Within GGA-PBEsol, AlAs₃GaIn [Imm2, No. 44] is found to have a lowest optical phonon at the zone centre (negative if imaginary) of 56.53 cm⁻¹.

Nb [Im3̄m, No. 229] was studied in GGA-PBEsol, where its volume equals 17.5 Å³/atom. Experiment gives it a volume of 18.56 Å³/atom (diffraction).

A two-dimensional (2D) nanosheet of Ni₂SbTe₂ [P6₃/mmc, No. 194] (3 ML) was studied in LDA, where its cleavage energy equals 0.43 J/m2.

Within PW91, SiTi [Cmmm, No. 65] is found to have a volume of 14.8 Å³/atom.

Within HSE06@PBE, rutile SnO2 [P42/mnm] is found to have a theoretical smallest direct gap of 2.696 eV. Experimentally, SnO2 (P42/mnm) has a band gap of 3.5 eV (approximate).

Within GGA-PBE, the (010) surface of La2OS2 [Pnma] (4.1 Å film) is found to have an electron affinity of 2.50 eV.

CoNiPt(100) surface [P4/nmm, No. 129] (5.3-Å-thick slab) was studied in GGA-PBEsol (remark: doubtful), where its surface energy equals 2.12 J/m2.

BaIPZr(112̄0) surface [R3m, No. 160] (6.1-Å-thick slab) was studied in GGA-PBEsol, where its surface energy equals 0.59 J/m2.